Simulation summary

Experimentally, Cs2CdCl4 (Ruddlesden-Popper n=1, I4/mmm) has an optical gap of 4.91 eV (nanostructure, 11 nm, diffuse reflectance UV-vis). HSE06 hybrid DFT gives Ruddlesden–Popper Cs<sub>2</sub>CdCl<sub>4</sub>(1 0 0) surface (I4/mmm) (5.4 Å thick film) a computed band gap of 4.8 eV.